DFT results

NbF5 (C2/m) by r²SCAN -> volume 14.4 Å³ per atom; vs expt.: volume = 14.72 Å³/atom (diffraction)
B2 FeAl by r²SCAN -> volume 12.6 Å³ per atom; vs expt.: volume = 12.32 Å³/atom (diffraction)
rock-salt SrO (Fm-3m) by r²SCAN -> volume 17.2 Å³ per atom; vs expt.: volume = 17.01 Å³/atom (diffraction)
rock-salt TaC (Fm-3m) by optB86b-vdW -> volume 11.1 Å³ per atom; vs expt.: volume = 11.04 Å³/atom (diffraction)